First-principles data

| Formula | Symmetry | System | Theory | Remark | Result | expt. |
|---|---|---|---|---|---|---|
| BiSbSe3 | C2/m | two-dimensional (2D) nanosheet, 2L | PET-OMAD-S+D3(BJ) (machine-learned potential) | - | energy of cleavage 0.69 J/m2 | - |
| Ti2CN | P4/mmm | neutral missing Ti atom (next to 2 C and 4 N), supercell size: 32 atoms | DFT (LDA) | - | electronic DOS in a window of about ±0.4 eV centered on the Fermi energy 0.249 states/eV per atom | - |
| BeBrCl | Ima2 | - | PBEsol+D3 | - | enthalpy of formation -1.36 eV atom⁻¹ | - |
| Ta4C3N | Fmm2 | - | PET-MAD-S 1.6 (machine-learned potential) | - | compression modulus 235 GPa | - |
| Sc3AlInN5 | Cmcm | - | DFT (PBE) | - | volume per atom 11.3 Å^3/atom | - |
| Li8P2BrCl | P2/m | neutral missing P atom (site 2 of 2), supercell size: 24 atoms | DFT (PBEsol) | doubtful | cell spin magnetic moment 0.185 Bohr magnetons; maximum spin magnetic moment on a single atom 0.003 Bohr magnetons | - |
| SrS2 | I4/mcm | substitutional Br on the S site, 1 out of 16 | hybrid DFT (HSE06) | doubtful: a missing or small moment may come from starting with too little spin, or none | theoretical maximum bandgap in the neighbourhood of the Fermi energy 1.400 eV; theoretical HOMO-LUMO energy gap ΔE_HL 0.000 eV; cell spin magnetic moment 0.000 Bohr magnetons; maximum spin magnetic moment on a single atom 0.000 Bohr magnetons | SrS2 (C2/c): band gap = 2.47 eV (nanostructure, diffuse reflectance) |
| GaSe | P-6m2 | - | PBE+D3(BJ) | - | unit cell dimension a 3.780 angstrom; c lattice constant 15.87 angstrom | a = 3.749, c = 15.907 Å (epsilon-GaSe, hexagonal layered, powder X-ray diffraction) |